Simulation summary

C49 TiSi2 (Cmcm), +0.75% biaxial strain in the (001) plane by DFT (PBEsol) → unit-cell edge length a 3.543 Å, unit cell dimension b 13.45 Å, c-axis length 3.542 Å, density 4.094 g cm⁻³, mean nearest-neighbor separation 2.490 Å, shortest Si–neighbor distance in the first coordination shell 2.395 Å; vs expt.: TiSi2 (Cmcm): a = 3.55, b = 13.49, c = 3.55 Å (film, X-ray diffraction, on the paper's own axes); unstrained TiSi2 (C49, Cmcm): density 3.9 g/cm³